L12 LaSn3 (space group Pm-3m) / r2SCAN meta-GGA / unit-cell parameter a: 4.802 angstrom [measured: a = 4.774 Å (quoted from Gambino et al.)]
Sn3Ge2SiN8 (space group C2/m), In substituting for Sn (6-fold site), 1 in 6 / DFT (PBEsol) / unit-cell parameter a: 10.46 angstrom / unit cell dimension b: 6.040 angstrom / lattice parameter c: 6.111 angstrom / mean dopant–neighbour distance over the 6 closest atoms: 2.177 angstrom / atomic volume change ΔΩ/Ω_0: 0.326 %
PtMg2Li (space group No. 225) / DFT (PBEsol) / unit-cell parameter a: 6.366 angstrom / density: 6.454 g/cm^3 / average nearest-neighbor distance ⟨d_NN⟩: 2.756 angstrom / closest atom–atom distance: 2.756 angstrom
ordered Cd0.5Hg0.5S0.75Se0.25 (space group No. 25) / DFT (PBE) / unit-cell parameter a: 4.271 angstrom / unit cell dimension b: 8.544 angstrom / lattice parameter c: 6.016 angstrom / density: 6.060 g/cm^3 / average nearest-neighbor distance ⟨d_NN⟩: 2.592 angstrom / Cd–neighbour distance averaged over the 4 closest atoms: 2.601 angstrom
Ta2O5 (space group Cmmm), N substituting for O (site 2 of 3), 3.33% N / DFT (PBE) / unit-cell parameter a: 3.878 angstrom / unit cell dimension b: 13.14 angstrom / lattice parameter c: 3.889 angstrom / mean dopant–neighbour distance over the 3 closest atoms: 2.090 angstrom / atomic volume change ΔΩ/Ω_0: 0.404 %
Mg2Li3 (space group No. 156), Cd replacing Li (site 2 of 6), 1 out of 24 / DFT (PBEsol) / unit-cell parameter a: 3.083 angstrom / lattice parameter c: 25.17 angstrom / mean dopant–neighbour distance over the 12 closest atoms: 3.026 angstrom / atomic volume change ΔΩ/Ω_0: -1.161 %
MgCu4Sn (space group F-43m), Ti substituting for Mg, 1 in 4 / DFT (PBE) / unit-cell parameter a: 7.072 angstrom / mean dopant–neighbour distance over the 16 closest atoms: 2.947 angstrom / atomic volume change ΔΩ/Ω_0: -0.720 %
GaAlO3 (space group R3), Si substituting for Al (site 2 of 2), 1 in 8 / DFT (PBEsol) / unit-cell parameter a: 4.923 angstrom / lattice parameter c: 13.92 angstrom / mean dopant–neighbour distance over the 6 closest atoms: 1.827 angstrom / atomic volume change ΔΩ/Ω_0: 1.183 %